Computed values

ceria (ceric oxide); WC; calculated bandgap energy 2.0 eV; vs expt.: band gap = 3.2 eV (bulk)
boron nitride (BN) (space group No. 216), -3% biaxial strain in the (001) plane; GW (G0W0 from PBE); calculated bandgap energy 5.7 eV; vs expt.: unstrained BN (cubic (zincblende), F-43m): band gap = 6.0 eV (indirect)
YP (space group Fm-3m), on the lattice of LaP; GGA-PBEsol; calculated bandgap energy 0.0 eV; vs expt.: unstrained YP (Fm-3m): band gap = 1.0 eV
2H-SiC (space group P63mc), +1.6% biaxial strain in the (0001) plane; GW (G0W0 from PBEsol); calculated bandgap energy 3.2 eV; vs expt.: unstrained SiC (2H, P63mc): band gap = 3.3 eV (indirect)
rock-salt CaSe (space group Fm-3m); WC; calculated bandgap energy 1.9 eV; vs expt.: band gap = 3.85 eV (NaCl type, single crystal, 2 K, indirect, X conduction band to Gamma valence band)
caesium auride (CsAu) (space group No. 221); HSE; calculated bandgap energy 1.0 eV; vs expt.: optical gap = 2.6 eV (optical absorption)
calcium dicarbide-I; GW (G0W0 from PBE); calculated bandgap energy 3.2 eV
GaSrSiH (space group No. 156), on the lattice of BaGaSiH; HSE06@PBE; calculated bandgap energy 1.0 eV
indium monophosphide (InP), at 2 GPa; WC; calculated bandgap energy 0.7 eV; vs expt.: InP (zincblende, F-43m) at ambient pressure: band gap = 1.34 eV (298 K, direct)
chalcopyrite-type NaPN2; HSE06@PBE; calculated bandgap energy 6.1 eV
yttrium hypocarbide (Y2C) (space group No. 166), -3% biaxial strain in the (0001) plane; GGA-PBE; calculated bandgap energy 0.0 eV; vs expt.: unstrained Y2C (R-3m): band gap = 0 eV (metallic, no gap)
half-Heusler NiYSb, at 3 GPa; GGA-PBEsol; calculated bandgap energy 0.3 eV
gallium mononitride (GaN); WC; calculated bandgap energy 1.9 eV; vs expt.: band gap = 3.4 eV (wurtzite, optical)
antifluorite dilithium sulfide; HSE06@PBE; calculated bandgap energy 4.3 eV
Zn3NSb (space group No. 221); RPBE; calculated bandgap energy 0.0 eV
CsBr2F (space group No. 123), +3% biaxial strain in the (001) plane, other dimensions held; HSE06@PBE; calculated bandgap energy 3.1 eV
LiNbO2 (space group P63/mmc), at 16 GPa; GW (G0W0 from PBEsol); calculated bandgap energy 2.5 eV
zinc blende ZnS, +2% uniaxial strain along [110]; HSE06@PBE; calculated bandgap energy 3.3 eV; vs expt.: unstrained ZnS (β, F-43m): band gap = 3.6 eV (0 K)
In4SbAs3 (space group P-43m); LDA; calculated bandgap energy 0.0 eV
tetragonal platinous sulfide, +1% uniaxial strain along [001]; GW (G0W0 from PBEsol); calculated bandgap energy 1.1 eV; vs expt.: unstrained PtS (tetragonal, B17, P42/mmc): optical gap = 0.8 eV (polycrystal)
hexagonal dilithium peroxide, at 6 GPa; GW (G0W0 from PBE); calculated bandgap energy 5.4 eV; vs expt.: LiO (P63/mmc) at ambient pressure: optical gap = 3.0 eV (powder, 295 K, UV/Vis diffuse reflectance)
wurtzite zinc monoselenide (space group No. 186); HSE06+D3(BJ); calculated bandgap energy 2.5 eV; vs expt.: band gap = 2.8 eV (wurtzite)
TiSi3C4 (space group No. 115), +1% biaxial strain in the (001) plane; HSEsol; calculated bandgap energy 1.9 eV
InGaN2 (space group P-4m2); GGA-PBE; calculated bandgap energy 0.3 eV; vs expt.: In0.5Ga0.5N (alloy, wurtzite, P63mc): band gap = 1.75 eV (film, 295 K, optical absorption)
AlCu2Pt (space group No. 164); r²SCAN; calculated bandgap energy 0.0 eV
BP (space group P63/mmc); PBEsol+D3(BJ); calculated bandgap energy 0.0 eV; vs expt.: BP (F-43m): band gap = 2.0 eV (298 K)
purple plague (gold dialuminide) (space group No. 225), +0.8% biaxial strain in the (110) plane; WC; calculated bandgap energy 0.0 eV; vs expt.: unstrained AuAl2 (Fm-3m): band gap = 0 eV (a metal, no gap)
lithium nitrate (LiNO3) (space group No. 167), +0.8% biaxial strain in the (0001) plane; HSE06@PBE; calculated bandgap energy 5.2 eV
magnesium germanium nitride (MgGeN2) (space group No. 166), +3% biaxial strain in the (0001) plane; HSE06@PBE; calculated bandgap energy 3.1 eV; vs expt.: MgGeN2 (Pna21): band gap = 4.28 eV (film, optical transmittance)
ordered Sn0.125Si0.875 (space group No. 121), on the lattice of GeSi7; PBE0@PBE; calculated bandgap energy 1.5 eV
rock-salt SrO (space group Fm-3m); GW (G0W0 from PBE); calculated bandgap energy 4.9 eV; vs expt.: band gap = 5.8 eV
PtHfSi (space group No. 216); GGA-PBEsol; calculated bandgap energy 1.3 eV